DFT results

With PBEsol, we obtain for Ba₃MgO in Pm3̄m (+2% biaxial strain in the (001) plane, other dimensions held) a lowest optical phonon at the zone centre (negative if imaginary) of -52.06 cm⁻¹. Calculations on TaVMoRu in P4mm (+1% biaxial strain in the (100) plane) with HSE06 yield a density of states within about 0.2 eV of the Fermi level of 0.252 states/eV per atom, a mean Fermi velocity of 4.670 10⁵ m/s, an energy relative to the unstrained cell of 5.087 meV/atom and a mean in-plane stress, positive in tension of 5.409 GPa. Calculations on Sc₂Se₃ in Pnma with HISS yield a calculated smallest direct gap of 1.078 eV and a hole mass (harmonic mean over directions) of 0.632 m_e. In the lab, Sc2Se3 (Fddd) shows a band gap of 2.13 eV. Calculations on YIr₂B₂ in Fddd with r2SCAN yield an energy of formation of -0.85 eV/atom. Calculations on γ-GaSe in R3m with HSE06+D3(BJ) (remark: doubtful: it includes the strain energy of another functional's geometry) yield an energy of formation of -0.67 eV/atom. In experiments on GaSe (phase not stated), the formation enthalpy is -146.4 kJ/mol (298 K). With MS0, we obtain for KZnSH in R3̄m an energy of formation of -0.74 eV/atom. With PBEsol, we obtain for beta-HgS a volume of 25.5 Å³/atom. In the lab, it shows a volume of 25.05 Å³/atom (diffraction). With DD-r2SCANH, we obtain for ordered Mg₀.₅Zn₀.₅Te in R3m (-0.75% biaxial strain in the (0001) plane) a calculated smallest direct gap of 2.671 eV. With r2SCAN, we obtain for Mg2Mn2S3Se in R3m (remark: not the ground state) a hole mass (harmonic mean over directions) of 0.519 m_e and a largest spin moment on one atom of 4.430 μB. With optB88-vdW, we obtain for Ga₂Al₂BP₅ in R3m (remark: doubtful: it includes the strain energy of another functional's geometry) an energy of formation of -0.41 eV/atom. With MACE-MPA-0 (machine-learned potential), we obtain for Sc₃C₂ in P3̄m1 (remark: without LO-TO splitting) a top optical phonon of 533 cm-1. Calculations on Fe₂Ni in C2/m with PBEsol yield a net moment of 1.98 μB/atom. Calculations on SnHfO3 in R3m with BLYP yield an elastic Debye temperature of 341.3 K. With SOGGA, we obtain for Pb₂AlNbO₆ in Fm3̄m a mean electron mass of 0.55 m_e. Calculations on TiHf4 in R-3m with LDA yield a density of states within about 0.2 eV of the Fermi level of 1.815 states/eV per atom and a largest spin moment on one atom of 0.000 μB. With OFR2, we obtain for MgSc₂Ag in Fm3̄m a density of states within about 0.2 eV of the Fermi level of 0.892 states/eV per atom and a mean Fermi velocity of 3.328 10⁵ m/s. With PBEsol, we obtain for AgAl in Pmma a calculated band gap of 0.00 eV. Calculations on Ta₂Mo₃ in I4/mmm (on the lattice of W2Mo3) with HSE06 yield a calculated band gap of 0.00 eV. With r2SCAN+D3(BJ), we obtain for SnPtS₂Se₂ in P3m1 a volume of 22.3 Å³/atom. With SCAN+rVV10, we obtain for hexagonal MoP a density of states within about 0.4 eV of the Fermi level of 0.376 states/eV per atom. With PBEsol, we obtain for BaSr2Zn in I4/mmm an energy of formation of -0.08 eV/atom. Calculations on ordered Cd₀.₅Hg₀.₅S in R3m (at 3 GPa) with r2SCAN+D3(BJ)-ATM yield a volume of 24.3 Å³/atom. Calculations on Hf₂ZrLiN in P4/mmm with r2SCAN yield a volume of 17.5 Å³/atom. Calculations on Pt2CuAl in Fm-3m with optPBE-vdW yield an energy of formation of -0.66 eV/atom.